1. AlPSe2S2 (C2): DFT-HSE06 volume 34.0 Å³ per atom
2. ordered Cd0.8Zn0.2Se (R3m): HSE06+D3 volume 26.6 Å³ per atom
3. ZrHf2GeO8 (I-42m): r2SCAN+rVV10 volume 10.8 Å³ per atom
4. defect chalcopyrite magnesium gallium selenide: r2SCAN+rVV10 volume 25.1 Å³ per atom
5. Ga6Fe6Sc (Immm): DFT-r2SCAN volume 13.8 Å³ per atom [measured: volume 13.99 Å³/atom (diffraction)]
6. hafnium monosilicide (HfSi) (Cmcm), NM calculation: DFT-r2SCAN volume 16.9 Å³ per atom [measured: HfSi (Pnma): volume 16.97 Å³/atom (diffraction)]
7. La2CaO (R-3m), NM calculation: DFT-r2SCAN volume 30.1 Å³ per atom
8. Ho2Co2GeC (Immm): DFT-r2SCAN volume 16.6 Å³ per atom
9. SnPtS (P2_13): DFT-HSE06 volume 19.2 Å³ per atom
10. HfVF6 (Fm-3m): DFT-HSE06 volume 17.0 Å³ per atom [measured: volume 16.25 Å³/atom (diffraction)]
11. CoBaKH6 (F-43m): DFT-r2SCAN volume 13.2 Å³ per atom
12. Li5NbO5 (C2/m): DFT-r2SCAN volume 9.7 Å³ per atom
13. Rb2AgVCl6 (I4/m): DFT-HSE06 volume 26.9 Å³ per atom
14. CASN (CaAlSiN3) (Cc): DFT-r2SCAN volume 11.7 Å³ per atom
15. Mo2ScO6 (P2_1/c): DFT-r2SCAN volume 11.3 Å³ per atom
16. Ru4Pt3 (P-3m1), no spin: DFT-r2SCAN volume 14.3 Å³ per atom
17. In4MgSc3 (I4/mmm): DFT-r2SCAN volume 22.1 Å³ per atom
18. Li2ZnGeO4 (Pc): DFT-r2SCAN volume 10.8 Å³ per atom
19. SnCo (P2_13): DFT-r2SCAN volume 15.9 Å³ per atom
20. carbon tetrafluoride (CF4) (C2/c): r2SCAN+D4 volume 12.6 Å³ per atom [measured: volume 13.28 Å³/atom (diffraction)]
21. cobalt pyrophosphate (Co2P2O7) (P2_1/c): r2SCAN+U volume 10.8 Å³ per atom [measured: volume 10.95 Å³/atom (diffraction)]
22. AlNiTeO6 (P4_2nm): r2SCAN+U volume 9.9 Å³ per atom
23. chalcopyrite lithium indium diselenide: DFT-r2SCAN volume 26.3 Å³ per atom
24. BiCsO2 (C2/c): r2SCAN+rVV10 volume 23.4 Å³ per atom